{"compound": "delafossite InCuO₂", "space_group": "R-3m", "method": "PBEsol, harmonic, on the crystal relaxed again in that", "remark": "without LO-TO splitting", "maximum zone-center phonon frequency (no LO-TO splitting) [cm-1]": 655, "lab value": "highest zone-centre phonon = 678 cm⁻¹ (3-layer polytype, powder, Raman)"}
{"compound": "monoclinic InKSe₂", "space_group": "C2/c", "method": "r2SCAN meta-GGA", "V/N [Å³/atom]": 32, "lab value": "volume = 31.17 Å³/atom (diffraction)"}